{"formula": "In3NPAs", "sg": "P3m1", "xc": "PET-OMat-S (machine-learned potential)", "modulus of rigidity (Hill average) [GPa]": 27.23, "polycrystalline Young's modulus (Hill) [GPa]": 71.27, "elastic stiffness coefficient c11 [GPa]": 97.72, "elastic stiffness coefficient c12 [GPa]": 40.88, "elastic stiffness coefficient c13 [GPa]": 39.41, "elastic stiffness coefficient c33 [GPa]": 127.5}
{"formula": "TaNbS2Se2", "sg": "P3m1", "xc": "DFT-PBE", "remark": "doubtful: it includes the strain energy of another functional's geometry", "ΔH_f [eV/atom]": -0.95}
{"formula": "HfAl", "sg": "P4/mmm", "xc": "DFT-r2SCAN", "bulk elastic modulus [GPa]": 119}
{"formula": "ordered W0.5Mo0.5Se2", "sg": "P-6m2", "case": "biaxially strained by -0.8% in the (0001) plane", "xc": "rev-vdW-DF2", "lowest ω_opt(Γ) (< 0 if imaginary) [cm⁻¹]": 24.29}
{"formula": "Cs3Cl2Br", "sg": "P-3m1", "xc": "PBE0@PBE", "calculated smallest direct gap [eV]": 6.699}
{"formula": "WAsBr", "sg": "P-6m2", "xc": "DFT-PBE", "density of states within about 0.2 eV of the Fermi energy [states/eV per atom]": 0.746}
{"formula": "NaGaSSe", "case": "ultrathin sheet, with the lattice vectors of InGaSSe", "xc": "DFT (LDA)", "density of states within about 0.2 eV of the Fermi energy [states/eV per atom]": 1.238}
{"formula": "lithium gold oxide LiAuO", "sg": "Fddd", "xc": "DFT-r2SCAN", "remark": "without LO-TO splitting", "top zone-centre optical mode [cm⁻¹]": 519}
{"formula": "ordered W0.5Mo0.5S3", "sg": "P4/mmm", "case": "at p = 4 GPa", "xc": "DFT-PBEsol", "remark": "doubtful", "density of states within about 0.2 eV of the Fermi energy [states/eV per atom]": 0.584}
{"formula": "D019 V3Sn", "case": "at p = 2 GPa", "xc": "DFT-r2SCAN", "length of lattice vector a [Å]": 5.593, "lattice parameter c [Å]": 4.489, "density ρ [g cm⁻³]": 7.415, "average nearest-neighbor distance [Å]": 2.594, "shortest Sn nearest-neighbour distance [Å]": 2.801, "first-shell Sn bond distance (max.) [Å]": 2.859, "expt.": "V3Sn (P63/mmc) at ambient pressure: a = 5.694, c = 4.555 Å (diffraction)"}
{"formula": "yttrium lithium silicide YLiSi", "sg": "P-62m", "case": "with the lattice vectors of YAgSi", "xc": "DFT-r2SCAN", "remark": "doubtful", "density of states within about 0.2 eV of the Fermi energy [states/eV per atom]": 0.076}
{"formula": "silver copper chloride AgCuCl2", "sg": "P-4m2", "xc": "PBE+D3", "remark": "doubtful: it relaxed to a cell whose proportions differ from the given one's by over 8%", "effective mass of electrons [m₀]": 0.32}
{"formula": "BST 50/50 (BaSrTi2O6)", "sg": "P4mm", "xc": "DFT-PBE", "calculated smallest direct gap [eV]": 1.869, "expt.": "BaSrTi2O6 (alloy, Pm-3m): smallest direct gap = 3.96 eV (film, optical transmittance)"}
{"formula": "intermetallic Co2RuNi", "sg": "P-6m2", "xc": "RPBE", "remark": "not the ground state", "calculated energy band gap [eV]": 0.00}
{"formula": "iridium platinum palladium silicide IrPt2PdSi4", "sg": "Pm", "case": "biaxially strained by -1% in the (001) plane", "xc": "DFT-r2SCAN", "first-shell Pd bond distance (max.) [Å]": 2.938, "strain along the (001) plane normal [%]": 0.873}
{"formula": "strontium zinc antimonide SrZn2Sb2", "sg": "P-3m1", "case": "+1.5% uniaxial deformation along [11-20]", "xc": "SevenNet-l3i5 (machine-learned potential)", "cell volume per atom [Å^3/atom]": 28.1, "expt.": "unstrained SrZn2Sb2 (P-3m1): volume = 27.06 Å³/atom (diffraction)"}
{"formula": "scandium indium gallium oxide ScInGa2O6", "sg": "P-3m1", "xc": "SevenNet-l3i5 (machine-learned potential)", "ΔH_f [eV/atom]": -2.20}
{"formula": "chromium germanium tritelluride (CrGeTe3)", "sg": "R-3", "xc": "DFT (LDA)", "largest on-site spin moment [μ_B]": 2.811, "expt.": "ordered moment = 3 μB (layered van der Waals crystal, ferromagnetic, single crystal, for Cr, 10 K, magnetization)"}
{"formula": "Sc2ZnSn", "sg": "P4/mmm", "xc": "DFT-r2SCAN", "density of states within about 0.2 eV of the Fermi energy [states/eV per atom]": 0.509, "average Fermi velocity [10⁵ m/s]": 3.401}
{"formula": "In2Ga2SbAs3", "sg": "R3m", "xc": "DFT-r2SCAN", "density ρ [g cm⁻³]": 5.463, "average nearest-neighbor distance [Å]": 2.547, "length of lattice vector a [Å]": 4.241, "lattice parameter c [Å]": 41.90, "avg. NN distance at the Sb site (4 neighbors) [Å]": 2.751}
{"formula": "barium ferroniobate (Ba2FeNbO6)", "sg": "P4/mmm", "xc": "DFT-r2SCAN", "remark": "not the ground state", "magnetic moment per atom [μB/atom]": 0.47}
{"formula": "ordered PdGe0.5Si0.5", "sg": "Pmn2_1", "xc": "PET-OMAD-S (machine-learned potential)", "cell volume per atom [Å^3/atom]": 15.2}
{"formula": "GaBNSb", "sg": "P-6m2", "xc": "PBE+D3(BJ)", "modulus of rigidity (Hill average) [GPa]": 36.08, "polycrystalline Young's modulus (Hill) [GPa]": 91.27, "elastic stiffness coefficient c11 [GPa]": 300.4, "elastic stiffness coefficient c12 [GPa]": 127.8, "elastic stiffness coefficient c13 [GPa]": 9.09, "elastic stiffness coefficient c33 [GPa]": 28.67}
{"formula": "W2Mo2SSe7", "sg": "Pm", "case": "biaxially strained by +4.5% in the (001) plane", "xc": "r²SCAN+D3(BJ)", "first-shell S bond distance (max.) [Å]": 2.453, "strain along the (001) plane normal [%]": -1.807}
{"formula": "cubic SrHfO3", "sg": "Pm-3m", "xc": "DFT-HSE06", "calculated smallest direct gap [eV]": 5.626, "expt.": "SrHfO3 (Pnma): band gap = 6.1 eV (film, spectroscopic ellipsometry)"}
{"formula": "ordered Mg0.5Zn0.5O", "sg": "R-3m", "xc": "revPBE+D3(BJ)", "ΔE (vs. Pmn21 phase) [meV/atom]": -48.67}
{"formula": "6H-SiC", "sg": "P63mc", "case": "-1.2% biaxial strain in the (11-20) plane", "xc": "r²SCAN+D4", "directionally averaged hole effective mass (harmonic mean) [m₀]": 0.562, "expt.": "unstrained SiC (6H, P63mc): hole mass = 1 m_e (single overall value)"}
{"formula": "titanium iridium oxide TiIrO4", "sg": "Cmmm", "case": "[010]–[100] shear strain: +1.8%", "xc": "DFT-PBE", "average nearest-neighbor distance [Å]": 1.988, "shortest O nearest-neighbour distance [Å]": 1.986, "first-shell O bond distance (max.) [Å]": 1.999}
{"formula": "double perovskite strontium nickel molybdate", "sg": "I4/m", "case": "+1% uniaxial deformation along [100]", "xc": "DFT-PBEsol", "remark": "doubtful", "effective mass of electrons [m₀]": 0.65}
{"formula": "GaAlPAs", "sg": "P3m1", "case": "biaxially strained by -1% in the (0001) plane", "xc": "DFT-PBEsol", "remark": "doubtful", "average electronic part of the relative permittivity": 10.35, "directionally averaged long-wavelength refractive index": 3.217}
{"formula": "cesium rubidium lead iodide CsRbPb2I6", "sg": "P4/mmm", "xc": "PBE+D3(BJ)", "calculated smallest direct gap [eV]": 1.221}
{"formula": "NbWS3Te", "sg": "P3m1", "case": "biaxially strained by +1.6% in the (0001) plane", "xc": "PBE+D3(BJ)", "length of lattice vector a [Å]": 3.365, "lattice parameter c [Å]": 12.20, "density ρ [g cm⁻³]": 6.947, "average nearest-neighbor distance [Å]": 2.501, "shortest Te nearest-neighbour distance [Å]": 2.729, "first-shell Te bond distance (max.) [Å]": 2.729}